DFT results

Formula	Symmetry	System	Theory	Remark	Calculated energy gap [eV]	experimental value
BaAl2O4	P6322	+1.2% uniaxial strain along [0001]	DFT-HSE06	-	5.6	BaAl2O4 (P63): optical gap = 6.5 eV (roughly, at 10 K, by ultraviolet excitation spectroscopy, on a powder)
tetragonal Li1 Mg1 Rb1 Se2	I-4m2	-	DFT-HSE06	-	3.6	-
rhombohedral Co2 Cu2 Ni1	R-3m	-	DFT-r2SCAN	-	0.0	-
monoclinic Cu2 Hg1 S1 Se3 Sn1	Cm	-1% uniaxial strain along [001]	SCAN	-	0.0	-
hexagonal Al1 Mg2 Ni1	P6_3/mmc	+0.75% uniaxial strain along [1-100]	DFT-HSE06	-	0.0	-
Ni5GeSi	P4/mmm	+2% biaxial strain in the (110) plane	DFT-PBEsol	-	0.0	-
RbUO3Cl	P21/m	+3% uniaxial strain along [100], other dimensions held	DFT-HSE06	-	3.8	-
CuZrP2	P4/nmm	at 1.5 GPa	DFT-HSE06	-	0.0	-
trigonal Cd4 Hg1 Te6 Zn1	P3m1	-	DFT-r2SCAN	-	0.7	-
hexagonal titanium monocarbide (TiC)	P6_3/mmc	at 2 GPa	DFT-PBEsol	-	0.0	-
orthorhombic Al2 C2 Ta1	Imm2	-	DFT-HSE06	-	0.0	-
rhombohedral C6H18Cr2N12	R-3	-	vdW-DF-C09	-	1.8	-
trigonal Br2 I4 Sn3	P-3m1	-	DFT-HSE06	-	2.2	-
monoclinic Al3 Co1 W4	Cm	-	DFT-HSE06	-	0.0	-
monoclinic C4H12Cl2PtS2	P2_1/c	at 1.5 GPa	ωB97X	-	9.2	-
tetragonal germanium(IV) bromide (GeBr4)	I-42m	-	HSE06+D3	-	4.4	-
Ag	Fm-3m	-	LAK	-	0.0	band gap = 0 eV (a metal, no gap)
Ta3Ni4	I4/mmm	+2% uniaxial strain along [100]	DFT-r2SCAN	-	0.0	-
KHBr2	I4/mcm	+1.5% shear strain between [001] and [100]	DFT-r2SCAN	-	5.2	-
CsHg2InTe4	I222	-	DD-r2SCANH	-	2.4	-
orthorhombic O6 Te1 W1	Cmmm	-	DFT-PBEsol	-	1.2	-
Fe5Sn2Si	Cmmm	-1.5% uniaxial strain along [010]	DFT-PBEsol	not the ground state	0.0	-
NiNb2S4Se2	C2/m	+3.6% shear strain between [001] and [010]	HSE06+D3(BJ)	-	0.0	-
tetragonal Nb5 Ta4	I4/mmm	-	DFT-PBEsol	-	0.0	-
trigonal As1 B6 N1 P4	P3m1	-	r2SCAN0	-	1.9	-
triclinic Co3 Fe1 In4 Ti8	P1	-	DFT-HSE06	-	0.0	-
orthorhombic F8 Ga1 Nb1	Cmmm	-	r2SCAN+rVV10	-	3.3	-
tetragonal Al1 Au1 Hf2	I4/mmm	-	DFT-PBEsol	-	0.0	-
orthorhombic F1 Ga1 S1	Amm2	-	HSEsol	-	3.3	-
tetragonal B1 Li1 Se2	I-42d	-	evGW0@PBEsol	-	3.1	-
trigonal ferric iodide (FeI3)	P-31m	-	DFT-HSE06	-	1.4	-
MgGaAlSe2TeS	P1	-	evGW@r2SCAN	-	3.5	-